DFT results

At the OFR2 level, AlRhMo2 (space group #123) shows a volume of 14.6 Å³/atom.

At the r2SCAN level, RbKOsO2F4 (space group Cm) (at 4 GPa) shows a volume of 14.2 Å³/atom.

According to SOGGA, NiCoLaAs2 (space group #129) has a volume of 16.1 Å³/atom.

According to PBEsol, ZnSe (space group #160) (+1% isotropic strain within the (0001) plane) has a volume of 22.7 Å³/atom. Experiment gives unstrained ZnSe (F-43m) a volume of 22.55 Å³/atom (diffraction).

At the PBEsol level, Ni3Cr (space group #47) (+0.5% isotropic strain within the (001) plane) shows a volume of 10.5 Å³/atom.

At the PBEsol level, HgKNO3Cl2 (space group #194) shows a volume of 20.1 Å³/atom.

According to HSE06, CaBaNH (space group #186) ([0001] axis strained uniaxially by -1.2%) has a volume of 19.2 Å³/atom.

According to GFN1-xTB (tight binding), NbWMoS6 (space group P3m1) (+3% uniaxial strain along [11-20]) (remark: doubtful: it relaxed to a cell whose proportions differ from the given one's by over 8%) has a volume of 17.1 Å³/atom.